Volume: theory against experiment

C16H22F4I2N2 (P-1): calculated: r2SCAN+rVV10 9.65 Å³/atom | lab: 10.30 Å³/atom (293 K, diffraction)
K4Na2TeO6 (P21/c): calculated: r²SCAN 15.35 Å³/atom; r2SCAN+rVV10 15.08 Å³/atom | lab: 15.38 Å³/atom (diffraction)
C7H11N3O2S (P-1): calculated: r2SCAN+rVV10 8.89 Å³/atom | lab: 9.69 Å³/atom (273 K, diffraction); 9.66 Å³/atom (298 K, diffraction)
C20H24 (R-3): calculated: r2SCAN+rVV10 8.72 Å³/atom | lab: 9.35 Å³/atom (90 K, diffraction); 9.35 Å³/atom (90 K, diffraction)
C2H7O2N3 (P-1): calculated: r2SCAN+D3(BJ) 7.646 Å³/atom; MACE-MPA-0+D3(BJ) (machine-learned potential) 8.662 Å³/atom; HSE06+D3(BJ) 7.846 Å³/atom; r2SCAN+rVV10 7.56 Å³/atom; HSE06+D3 7.759 Å³/atom | lab: 7.98 Å³/atom (293 K, diffraction)
SrGa2B2O7 (Cmcm): calculated: r2SCAN+rVV10 11.48 Å³/atom; HSE06 11.76 Å³/atom; r2SCANh 11.57 Å³/atom; r²SCAN 11.65 Å³/atom | lab: 11.67 Å³/atom (diffraction)
α-ZrCr2: calculated: HSE06 14.69 Å³/atom; PBE0 18.03 Å³/atom; r²SCAN 14.97 Å³/atom; AM05 14.56 Å³/atom; optPBE-vdW 15.15 Å³/atom | lab: 15.65 Å³/atom (diffraction)
LiAg2Ge (Fm-3m): calculated: HSE06 16.27 Å³/atom; PBE 16.63 Å³/atom; LDA 15.03 Å³/atom; r²SCAN 16.09 Å³/atom; PBEsol 15.63 Å³/atom | lab: 15.82 Å³/atom (diffraction)
C12H8O14Sr2 (P-1): calculated: r2SCAN+rVV10 10.74 Å³/atom | lab: 11.08 Å³/atom (295 K, diffraction)
Pb5S2I6 (C2/m): calculated: PBE0 37.96 Å³/atom; PBEsol 34.97 Å³/atom; r²SCAN 37.46 Å³/atom; HSE06 37.8 Å³/atom; PBE 39.02 Å³/atom | lab: 35.26 Å³/atom (diffraction)
C2H6BaN8O4 (C2/c): calculated: r2SCAN+rVV10 9.9 Å³/atom | lab: 10.38 Å³/atom (298 K, diffraction)
Lu(OH)2Cl (Pnma): calculated: r2SCAN+D4 11.32 Å³/atom; r2SCAN+rVV10 11.22 Å³/atom | lab: 11.40 Å³/atom (140 K, diffraction)